DFT results

* rubidium rhodium hydride Rb3RhH6 [Fm-3m]: WC volume 16.0 Å³/atom
* Ti3Zn2Si [P4/mmm]: LAK density of states within about 0.2 eV of the Fermi level 0.811 states/eV per atom
* Ti2SnS3Se3 [P3m1]: HSE06+D3(BJ) (remark: doubtful: it includes the strain energy of another functional's geometry) formation energy -1.08 eV/atom
* calcium tungsten selenide Ca2WSe5 [C2]: PBEsol lowest optical phonon at the zone centre (negative if imaginary) 34.84 cm⁻¹
* strontium copper telluride SrCu2Te2 [I4/mmm]: BLYP (remark: doubtful) mean electronic relative permittivity 11.42, long-wavelength refractive index (mean over directions) 3.380
* Sr4S2BrCl3 [Cm]: r2SCAN (remark: doubtful) mean electron effective mass 0.64 m_e
* α-Sn [Fd-3m], +1% biaxial strain in the (110) plane: r2SCAN volume 35.9 Å³/atom; vs lab value: unstrained Sn (Fd-3m): volume = 34.19 Å³/atom (diffraction)
* yttrium zirconium nitride Y2ZrN3 [P-3m1], at 12 GPa: PBEsol (remark: without LO-TO splitting) highest zone-center phonon frequency 546 cm-1
* cobalt copper chromium sulfide CoCuCrS4 [P222]: N12-SX largest spin moment on one atom 1.845 μB
* tungsten nitride W2N [P6_3/mmc]: PET-MAD-S 1.6 (machine-learned potential) lowest optical phonon at the zone centre (negative if imaginary) 88.82 cm⁻¹
* Y5SbP4 [Immm], +6.75% shear strain between [010] and [001]: r2SCAN mean distance to the nearest neighbour 2.842 Å, shortest distance from P to its first shell of neighbours 2.801 Å, longest distance from P to its first shell of neighbours 2.946 Å
* ordered In0.5Ga0.5Te [P3m1]: r2SCAN+D3(BJ) (remark: without LO-TO splitting) highest zone-center phonon frequency 248 cm-1
* lead aluminum tantalum oxide Pb2AlTaO6 [R-3]: PBEsol elastic Debye temperature 452.4 K
* ordered Sc0.25Al0.75N [P3m1], -2% equibiaxial strain in (0001): PBEsol calculated smallest direct gap 2.935 eV
* zirconium bismuth selenide ZrBiSe [Immm], lattice fixed to that of ZrSbSe: HSE06 density of states within about 0.2 eV of the Fermi level 0.140 states/eV per atom
* manganese selenide MnSe2 [P6_3/mmc]: HSE06 (remark: not the ground state; doubtful: it includes the strain energy of another functional's geometry) formation energy -0.39 eV/atom; vs lab value: MnSe2 (Pa-3): formation enthalpy = -40 kcal/mol, or -0.578 eV/atom
* Mn2CoAl [F-43m], +3% biaxial strain in the (110) plane, other dimensions held: r2SCAN+rVV10 energy relative to the unstrained cell 25.23 meV/atom, mean in-plane stress, positive in tension 9.772 GPa
* Mg4ZnCu3 intermetallic [P4/mmm]: WC density of states within about 0.2 eV of the Fermi level 0.270 states/eV per atom
* BaCaBO3F [P-6]: HSE06+BSE binding energy of the lowest direct exciton 0.727 eV, refractive index at 589 nm with excitons 1.757
* hexagonal WSi2 [P6_222], -1% axial strain in the [1-100] direction: MACE-MPA-0 (machine-learned potential) energy relative to the unstrained cell 2.088 meV/atom, uniaxial stress, positive in tension -5.038 GPa
* Cs4BeAs2 [R-3m]: r2SCAN lowest optical phonon at the zone centre (negative if imaginary) 31.79 cm⁻¹, mean electronic relative permittivity 4.564, long-wavelength refractive index (mean over directions) 2.136
* Y3RuAu2 intermetallic [P4/mmm]: SevenNet-0 (machine-learned potential) elastic constant C44 21.52 GPa, Poisson's ratio (Hill average) 0.396, longitudinal speed of sound in a polycrystal 3.704 km/s, transverse speed of sound in a polycrystal 1.538 km/s, elastic Debye temperature 184.0 K
* lutetium oxide LuO2 [C2/m]: DD-r2SCANH calculated smallest direct gap 7.140 eV
* LiNbO3-type ZnGeO3: HSE12s calculated band gap 4.17 eV